First-principles data

Task: estimate the mBJ result for spinel CdIn$_{2}$Se$_{4}$.
Answer: theoretical smallest direct gap 1.372 eV
In the lab, CdIn2Se4 (P-42m) shows a smallest direct gap of 1.72 eV (photocurrent spectral response in a photoelectrochemical cell).

Q: What does HSE06@PBE give for Na$_{2}$TaNbO$_{6}$ (sodium tantalum niobium oxide) (R3, no. 146) (+1% (0001) biaxial strain)?
A: The theoretical smallest direct gap is 4.427 eV.

Task: estimate the r2SCAN+rVV10 result for TiO2 (P3121).
Answer: theoretical smallest direct gap 3.980 eV
When TiO2 (anatase, I41/amd) is measured, the smallest direct gap is 3.5 eV.

Q: What does HSEsol give for Mg$_{2}$CrSO$_{8}$ (Amm2, no. 38)?
A: The theoretical smallest direct gap is 3.809 eV.

Task: estimate the GW (G0W0 from PBE) result for 4H-SiC (P63mc) (+2.4% shear strain between [11-20] and [1-100]).
Answer: theoretical smallest direct gap 4.184 eV
When unstrained SiC (cubic, F-43m) is measured, the smallest direct gap is 6.0 eV (300 K).

Q: What does hybrid DFT (HSE06) give for K2AgLuCl6 (Fm-3m)?
A: The theoretical smallest direct gap is 5.528 eV.

Q: What does PBE0@PBE give for a sheet of Ga4TeSeS2 (+4% biaxial strain in its plane)?
A: The theoretical smallest direct gap is 2.744 eV.

Task: estimate the optB88-vdW result for LaCN2Cl (P21/m) (+1.5% biaxial strain in the (001) plane).
Answer: theoretical smallest direct gap 3.410 eV

Q: What does PBE+D3 give for AgCuBr$_{2}$ (silver copper bromide) (P$\bar{4}$m2, no. 115) (in the unit cell of AgCuCl$_{2}$) (remark: doubtful: it relaxed to a cell whose proportions differ from the given one's by over 8%)?
A: The theoretical smallest direct gap is 1.096 eV.

Q: What does revPBE give for rutile SnO$_{2}$ (remark: doubtful: the gap is so narrow that the bands may be crossed or inverted)?
A: The theoretical smallest direct gap is 0.023 eV.
As measured, SnO2 (P42/mnm) has a band gap of 3.6 eV (n-type).

Q: What does B3LYP give for MgSc2O4 (Fd-3m)?
A: The theoretical smallest direct gap is 5.984 eV.

Task: estimate the PBE0@PBE result for Cs5Cl3Br2 (Cmmm) (-1% uniaxial strain along [010]).
Answer: theoretical smallest direct gap 6.877 eV

Task: estimate the DFT (r2SCAN) result for WMoS3Te (P3m1).
Answer: theoretical smallest direct gap 0.838 eV

Q: What does DFT-PBE give for LiNbO3-type MgSiO$_{3}$ (-2.4% (0001) biaxial strain)?
A: The theoretical smallest direct gap is 5.502 eV.
In the lab, unstrained MgSiO3 (enstatite, Pbca) shows a band gap of 8.8 eV (300 K, normal-incidence specular reflectance).

Task: estimate the HSE06@PBE result for In$_{3}$GaTe$_{2}$Se$_{2}$ (P3m1, no. 156) (ε$_{biax}$ = +1% in the (0001) plane, all other strains zero) (remark: doubtful: a single step from semilocal orbitals may not be sound here).
Answer: theoretical smallest direct gap 0.571 eV

Task: estimate the WC result for NaLi2S3 (Amm2).
Answer: theoretical smallest direct gap 1.498 eV